Formula; Space group; Case; Functional; Remark; Computed widest gap near the Fermi level [eV]; Computed gap between filled and empty levels [eV]; observed
IGZO (InGaZnO4); R3m, #160; substitutional Ca on the Zn site, 1/4 substitution; HISS; -; 4.318; 4.318; undoped InGaZnO4 (R-3m): band gap 3.5 eV (single crystal)
RbKMg2Bi2; P4mm; neutral Rb vacancy, 24-atom cell; HSE06; -; 0.967; 0.000; -
strontium dialuminate (SrAl4O7); C2/c, #15; substitutional Ag on the Sr site, 1/4 substitution; r2SCAN+D3(BJ)-ATM; -; 3.757; 0.485; SrAl4O7 (C2/c): optical gap 5.11 eV (powder, doped with 15% Dy3+, combustion synthesis, UV absorption)
tristrontium aluminate (Sr3Al2O6); I4/mmm, #139; substitutional P on the O site (next to 2 Al), 1/24 substitution; PBEsol; -; 0.468; 0.468; undoped Sr3Al2O6 (Pa-3): band gap 6.3 eV
CdHgZn5Te7; R3m, #160; -; PBEsol; -; 0.455; 0.455; -
HfPtS2Se2; P3m1, #156; substitutional Te on the Se site (next to 3 Pt), 1/8 substitution; r2SCAN0; -; 1.677; 1.677; -
boron carbide (B4C); Cm, #8; -; PBEsol; -; 2.824; 2.824; B4C (rhombohedral, R-3m): band gap 2.1 eV (298 K, listed as direct)
Lu3Au3Sb4; I-43d, #220; substitutional P on the Sb site, 1/16 substitution; RS-DDH; -; 0.844; 0.844; -
NaBaHfNbO6; F-43m, #216; substitutional Ta on the Nb site, 1/4 substitution; PBEsol; -; 2.487; 2.487; -
CaSn4Se5; Immm, #71; -; HISS; doubtful: the k-mesh, or the interpolation on it, may be too coarse; 0.408; 0.408; -
4H-gallium selenide; -; substitutional Al on the Ga site (site 2 of 4), 1/24 substitution; DD-RSH-CAM; -; 2.123; 2.123; GaSe (P63mc): band gap 2.3 eV (film, 3 layers, 77 K, scanning tunnelling spectroscopy)
hexagonal tungsten disilicide; P6_222, #180; substitutional Sn on the Si site, 5.56% Sn substitution; HISS; -; 0.408; 0.408; WSi2 (hexagonal, P6222): band gap 0.4 eV (film, from temperature dependence of resistivity, resistivity versus temperature)